Simulation summary

## Mg2GeO4 [Fd-3m], +1.2% strain applied along the [001] axis
rigid-ion Morse (force field) results
energy relative to the unstrained cell: 0.793 meV/atom
uniaxial stress, positive in tension: 2.039 GPa

## Hf5Cd [P4/mmm], +2% uniaxial strain along [100], other dimensions held
r2SCAN+SOC results
density of states within about 0.2 eV of the Fermi level: 1.096 states/eV per atom
energy relative to the unstrained cell: 4.687 meV/atom
uniaxial stress, positive in tension: 3.378 GPa

## KRbIn2As2O [Cm], +1.5% [010]/[100] shear strain
WC results
energy relative to the unstrained cell: 0.353 meV/atom
shear stress: 0.275 GPa

## InGa4Sb3Te3 [Pmm2]
r2SCAN results
volume: 32.0 Å³/atom

## Ni2InSn [P-6m2]
r2SCAN results
density of states within about 0.4 eV of the Fermi level: 0.485 states/eV per atom
highest zone-centre vibration of the computed cell: 237.1 cm⁻¹

## NiPtGeO6 [Cm]
rVV10 results
volume: 11.3 Å³/atom

## CsClF6 [R-3]
PBEsol+D3(BJ) results
calculated smallest direct gap: 3.443 eV

## Mo2NiAl3 [R-3m]
r2SCAN results
volume: 13.7 Å³/atom

## InAlN2 [P3m1]
r2SCAN results
lowest optical phonon at the zone centre (negative if imaginary): 151.5 cm⁻¹
mean lattice thermal conductivity at 300 K: 92.22 W/(m K)
lattice thermal conductivity across the c axis at 300 K: 100.3 W/(m K)
lattice thermal conductivity along the c axis at 300 K: 75.99 W/(m K)
mean lattice thermal conductivity at 300 K with a single isotope of each element: 93.20 W/(m K)

## scheelite-type CaMoO4 [I41/a]
HSE06 results
volume: 13.1 Å³/atom
observed: volume 12.98 Å³/atom (diffraction)

## Hf3Se2 [I4/mmm], [110] axis strained by +1.5%, remaining dimensions unchanged
HSE06+D3(BJ) results
lowest optical phonon at the zone centre (negative if imaginary): 79.64 cm⁻¹

## Al2S2Te [I41md]
r2SCAN results
remark: without LO-TO splitting
highest zone-center phonon: 479 cm-1

## Sn3Si5 [P-43m]
r2SCAN results
volume: 25.3 Å³/atom

## Li2TlAs [Fm-3m]
LDA results
formation energy: -0.45 eV/atom

## InAu2Sb [Pm], -0.75% uniaxial strain along [010]
HSE06 results
remark: doubtful: it relaxed to a cell whose proportions differ from the given one's by over 8%; without LO-TO splitting
highest zone-center phonon: 140 cm-1

## GaAl2P2Sb [I-4m2], at 2 GPa
r2SCAN results
remark: without LO-TO splitting
highest zone-center phonon: 433 cm-1

## ZrTaSi [P-62m]
r2SCAN+D3(BJ)-ATM+SOC results
volume: 17.7 Å³/atom

## MgCu2SiTe4 [I-42m]
PET-OMat-S (machine-learned potential) results
volume: 28.4 Å³/atom

## CdZn2S2Se [Imm2]
LDA results
remark: doubtful: it includes the strain energy of another functional's geometry
formation energy: -0.68 eV/atom

## InGaPAs [Pmm2]
vdW-DF-C09 results
volume: 24.6 Å³/atom

## TaNbMo3 [R3m]
PBEsol results
formation energy: -0.14 eV/atom

## Rb3K3OSe2 [Fmm2]
r2SCAN+D3(BJ)-ATM results
mean electronic relative permittivity: 3.716
long-wavelength refractive index (mean over directions): 1.928

## In2SnTe5 [P1]
PBEsol results
volume: 37.5 Å³/atom

## Fe5Ni [P4/mmm]
r2SCAN+rVV10 results
remark: not the ground state
density of states within about 0.2 eV of the Fermi level: 0.692 states/eV per atom
spin polarisation near the Fermi level: -61.84 %
largest spin moment on one atom: 2.824 μB